DFT results

## AsKSn(10-10) surface [P63mc], 7.1 Å thick film
HSEsol results
electron affinity: 2.6 eV

## ordered Sn0.5Si0.5C [P3m1]
MACE-MPA-0+D3(BJ) (machine-learned potential) results
ΔEf: 0.3 eV atom⁻¹

## Ca3TiCBi2 [P-6m2], S substituting for Bi, 1 in 8
DFT-PBE results
unit-cell parameter a: 3.772 Å
c-axis lattice parameter: 14.67 Å
mean distance between the dopant and its 12 nearest neighbours: 3.367 Å
per-atom volume change ΔV/V0: -1.528 %

## D022 VAl3 [I4/mmm], (100) surface, 5.6 Å film
DFT-r2SCAN results
remark: doubtful
electron work function: 4.5 eV

## InSbSe5Sn2 [Cm]
DFT-PBEsol results
cell volume per atom: 27 Å³ per atom

## Co2NiSi6(11-20) surface [P-3m1], 5.7 Å thick film
DFT-PBEsol results
density of states within about 0.2 eV of the Fermi energy: 0.535 states/eV per atom

## As2BaSrZn(11-20) surface [P3m1], 6.6 Å thick film
DFT (LDA) results
electron affinity: 2.6 eV

## C15 Bi2K, neutral Bi vacancy defect, 24-atom supercell, Bi-rich conditions
MACE-MPA-0 (machine-learned potential) results
defect formation enthalpy ΔHf: 0.3 eV

## InGa3Al2N6 [Pm], Sc substituting for Al (site 2 of 2), 1 in 4
r2SCANh results
computed largest eigenvalue gap in the neighborhood of the Fermi level: 2.580 eV
computed energy gap between occupied and unoccupied states: 2.580 eV

## OsSSb [P21/c]
DFT-PBEsol results
cell volume per atom: 18 Å³ per atom

## Al5Zn2 [C2/m], Ge substituting for Al (next to 6 Al and 6 Zn), 4% Ge-doped
DFT-PBE results
unit-cell parameter a: 9.619 Å
unit cell dimension b: 2.864 Å
c-axis lattice parameter: 8.348 Å
mean distance between the dopant and its 12 nearest neighbours: 2.879 Å
per-atom volume change ΔV/V0: 0.588 %

## wurtzite zinc oxide(10-10) surface [P63mc], 14.2 Å thick film
DFT-PBE results
E_surf: 0.9 J m⁻²

## cadmium cyanamide (CdCN2) [C2/m]
PET-OMat-S (machine-learned potential) results
cell volume per atom: 14 Å³ per atom
expt.: CdCN2 (R-3m): volume 13.10 Å³/atom (diffraction)

## PdPtSi2 [Pmc21]
DFT-PBEsol results
density of states within about 0.4 eV of the Fermi energy: 0.249 states/eV per atom
arithmetic mean of the Voigt and Reuss shear moduli: 73.48 GPa
VRH Young's modulus: 194.5 GPa
ν (Hill average): 0.323

## ordered Si0.5Ge0.5 [P3m1], Bi substituting for Ge, 1-in-18 replacement
GFN1-xTB (tight binding) results
computed largest eigenvalue gap in the neighborhood of the Fermi level: 0.446 eV
computed energy gap between occupied and unoccupied states: 0.000 eV
expt.: Si0.5Ge0.5 (alloy, amorphous): optical gap 1.45 eV (film, hydrogenated a-Si,Ge:H, about 50 at.% Ge, glow discharge, Tauc plot)

## Hf2CSi [Pmn21], (100) surface, 8.0 Å film
PET-OMat-S (machine-learned potential) results
E_surf: 2.1 J m⁻²

## GaTeCl [Pnnm], sheet, 3 layers
r2SCAN+D3(BJ) results
energy of cleavage: 0.2 J m⁻²

## theta-TaN [P-6m2], (11-20) surface, 5.9 Å film
DFT-PBEsol results
E_surf: 3.4 J m⁻²

## zincblende cadmium oxide(110) surface, 7.1 Å thick film
DFT (LDA) results
electron affinity: 5.5 eV

## TiTaSi2 [R-3m], (11-20) surface, 3.6 Å film
DFT-PBE results
E_surf: 1.7 J m⁻²

## HfSe4Ta [P2/m]
r2SCAN+rVV10 results
density of states within about 0.2 eV of the Fermi energy: 0.334 states/eV per atom

## protactinium tetrabromide (PaBr4) [I41/amd], neutral Pa vacancy defect, 30-atom supercell, Br-rich conditions
DFT-PBEsol results
remark: doubtful
defect formation enthalpy ΔHf: -5.0 eV

## AgCuIn4, (100)-oriented slab, thickness ≈ 10 Å, Pd substituted for the outermost In
WC results
computed E_gap: 0.0 eV

## Ni2Pd(10-10) surface [P-3m1], 4.6 Å thick film
MEAM (force field) results
E_surf: 1.7 J m⁻²